DFT results

BiTeI [F-43m], (211) surface | r2SCAN+rVV10 (remark: may be polar) | surface energy per unit area: 0.30 J/m^2
BaSrAuAs [F4̄3m, cubic] | r2SCAN+rVV10 | shear modulus G: 25 GPa | Young's modulus E: 64 GPa
(SF₃)(BF₄) [P4̄, tetragonal] | HSE06+D3 | total magnetic moment per atom: 0.00 μB per atom
cubic Lu₂O₃ | DFT-r2SCAN | calculated smallest valence-to-conduction band separation at the same k-point: 4.10 eV; vs experiment: band gap 5.5 eV (optical edge)
Ge3Te4 [R-3m] | DFT-r2SCAN | minimum over directions of the r2SCAN phonon-limited resistivity ρ at 300 K: 53.33 μΩ-cm | ratio of the largest to the smallest principal resistivity calculated with r2SCAN: 2.96 | Ziman resistivity ρ_e-ph at T = 77 K (r²SCAN): 14.97 μΩ-cm | temperature coefficient of the phonon-limited resistivity at 300 K in r2SCAN: 0.342 % per K | Drude relaxation time at 300 K (r2SCAN): 4.4 fs | unscreened plasma frequency ω_p from the r²SCAN functional: 4.02 eV
(213̄0) SnO surface [P31c, trigonal] | r2SCAN+rVV10 | surface energy per unit area: 0.45 J/m^2
(100) NiNbVO₆ surface [C2/m, monoclinic] | DFT-r2SCAN | surface energy per unit area: 0.72 J/m^2
MgTaVPt3Ge3 [Cm] | DFT-r2SCAN | density: 11.03 g/cc | E_compound − E_competing phases: -16 meV/atom | cohesive energy of the solid: 5.40 eV per atom
Sn₂Sb [I4₁/amd, tetragonal] | r2SCAN+rVV10 | atomic volume: 27.7 Å³ per atom
Zr₄Pd₂N [Fd3̄m, cubic] | DFT-r2SCAN | total magnetic moment per atom: 0.00 μB per atom
Ca₂MgPd₃ [R3̄m, rhombohedral] | DFT-r2SCAN | density: 5.98 g/cc | E_compound − E_competing phases: -1 meV/atom | cohesive energy of the solid: 3.72 eV per atom | N(E_F): 0.32 per eV per atom
KTP-type KGa(PO₄)F | DFT-HSE06 | calculated smallest valence-to-conduction band separation at the same k-point: 6.46 eV | calculated SOC-corrected band gap: 6.46 eV